DFT results

In experiments on unstrained Mo5B2Si (I4/mcm), the volume is 12.47 Å³/atom (diffraction). According to MACE-MPA-0 (machine-learned potential), Mo₅B₂Si T2 phase ((001) biaxial strain, ε = +2.4%) has a volume of 12.9 Å³ per atom.
According to SevenNet-0 (machine-learned potential), InSc₃O₆ (No. 8) has a volume of 12.7 Å³ per atom.
According to SevenNet-0 (machine-learned potential), Y₂MoN₂O₂ (No. 187) (at 2.5 gigapascals) has a volume of 14.8 Å³ per atom.
At the GGA-PBEsol level, Na5InSe2S2 (P21) (+0.5% uniaxial strain along [001]) shows a volume of 24.5 Å³ per atom.
At the MACE-MPA-0 (machine-learned potential) level, Fe₅CoPtNi (No. 123) (-0.8% [010] uniaxial strain) shows a volume of 12.4 Å³ per atom.
When ScF3 (Pm-3m) is measured, the volume is 16.15 Å³/atom (300 K, diffraction). At the r²SCAN level, ScF3 (Pm-3m) shows a volume of 16.5 Å³ per atom.
According to PET-OMat-S (machine-learned potential), Cd₅SSe₄ (No. 160) has a volume of 29.1 Å³ per atom.
At the PET-MAD-S 1.6+D3(BJ) (machine-learned potential) level, In₂Ga₃P₅ (No. 5) shows a volume of 21.9 Å³ per atom.
At the PET-OMat-S (machine-learned potential) level, LiZrNbAg (No. 25) ((100) biaxial strain, ε = +1%) shows a volume of 18.5 Å³ per atom.
According to CHGNet 0.3.0 (machine-learned potential), NdLiOS (P4/nmm) has a volume of 16.9 Å³ per atom.
According to SevenNet-l3i5 (machine-learned potential), AuAg₃Sn₄ (No. 10) has a volume of 23.9 Å³ per atom.
At the GGA-PBEsol level, Al₂TaNbO₈ (No. 71) shows a volume of 10.3 Å³ per atom.
At the PET-OMat-S (machine-learned potential) level, B₃PAsSb (No. 8) shows a volume of 14.5 Å³ per atom.
At the GGA-PBE level, Ge₃Si₅C₄ (No. 6) ((100) biaxial strain, ε = -1.6%) shows a volume of 13.5 Å³ per atom.
At the GGA-PBEsol level, NaGaSeTe (No. 99) shows a volume of 23.4 Å³ per atom.
Experiment gives CsH2PO4 (P21) a volume of 14.64 Å³/atom (diffraction). At the GGA-PBEsol level, ferroelectric cesium dihydrogen phosphate shows a volume of 14.4 Å³ per atom.